A15 Ti3Pd by EAM (force field) => volume per atom 17.6 A^3/atom
NbPtSi (Pnma) by HSE12 => volume per atom 15.0 A^3/atom [measured: volume 15.00 Å³/atom (diffraction)]
ZrSi2-type HfGe2 by PET-MAD-S 1.6 (machine-learned potential) => volume per atom 17.8 A^3/atom [measured: volume 18.03 Å³/atom (diffraction)]
CaLaCu2Si4 (Amm2, #38) by HSE06 hybrid DFT => volume per atom 18.3 A^3/atom
YSi3 (Cmcm, #63) by HSE06 hybrid DFT => volume per atom 18.8 A^3/atom
Sr3MgSe2S2 (P4mm), 2 + 2 superlattice by r2SCAN meta-GGA => volume per atom 27.3 A^3/atom
Pt2AuZn (P4/mmm, #123) by PET-MAD-S 1.6 (machine-learned potential) => volume per atom 15.4 A^3/atom
Cs5KSb2 (P-6m2) by DFT (PBEsol) => volume per atom 50.9 A^3/atom
chalcopyrite CuInSe2 by DFT (PBEsol) => volume per atom 24.0 A^3/atom [measured: volume 24.29 Å³/atom (diffraction)]
Ga6N3P2As (Pm, #6) by SevenNet-0 (machine-learned potential) => volume per atom 16.8 A^3/atom
PtPdNiAl (Pmmm, #47) by HISS => volume per atom 13.7 A^3/atom
MnIr3 (P63/mmc, #194) by r2SCAN meta-GGA (remark: not the ground state) => volume per atom 14.0 A^3/atom
BaSrNi2S6 (P-6m2), 1 + 1 superlattice by DFT (PBEsol) => volume per atom 19.8 A^3/atom
Ni2BiSb (Amm2, #38) by r2SCAN meta-GGA => volume per atom 17.7 A^3/atom
Au3PdIn (P3m1, #156) by r2SCAN meta-GGA => volume per atom 19.8 A^3/atom
FePtMn2Ni4 (Amm2) by SevenNet-0 (machine-learned potential) => volume per atom 11.8 A^3/atom
Ag2AlInSe4 (Pm, #6), 1 + 1 superlattice by DFT (PBEsol) => volume per atom 25.9 A^3/atom
TiCo2Al2 (R3m, #160) by MACE-MPA-0 (machine-learned potential) => volume per atom 13.2 A^3/atom
Zr2PdPtCu2In2 (P-4m2), 1 + 1 superlattice by r2SCAN meta-GGA => volume per atom 17.3 A^3/atom
CoPt2 (I4/mmm, #139) by r2SCAN meta-GGA => volume per atom 14.0 A^3/atom
ZrCuSiAs-type LaZnAsO by SevenNet-l3i5 (machine-learned potential) => volume per atom 19.4 A^3/atom
BSiGeAs (I212121), 1 + 1 superlattice by DFT (PBEsol) => volume per atom 17.0 A^3/atom
TiVB2 (C2/m), 4 + 4 superlattice by DFT (PBEsol) => volume per atom 9.6 A^3/atom
MgCdTe2 (P-6m2), 2 + 2 superlattice by SG4 => volume per atom 26.4 A^3/atom
ZrSeS (R-3m, #166), 2 + 2 superlattice by r2SCAN+rVV10 => volume per atom 24.5 A^3/atom
Ca2Mg2TaNbN6 (C2), 1 + 1 superlattice by DFT (PBEsol) => volume per atom 13.8 A^3/atom
AgBi (Pmma, #51) by PET-OMAD-S (machine-learned potential) => volume per atom 23.9 A^3/atom
CrFeIr2 (Pmm2, #25) by MACE-MPA-0 (machine-learned potential) => volume per atom 13.1 A^3/atom
Ta4CoNi (Cmme), 1 + 1 superlattice by SCAN+rVV10 => volume per atom 15.0 A^3/atom
K2Al2SeS3 (Cm, #8) by HSE06 hybrid DFT => volume per atom 21.3 A^3/atom
A15 Ta3Au (Pm-3n) by HSE06 hybrid DFT => volume per atom 17.7 A^3/atom [measured: volume 17.78 Å³/atom (diffraction)]
SrPt2SnSi (P4/nmm, #129) by DFT (PBEsol) => volume per atom 20.1 A^3/atom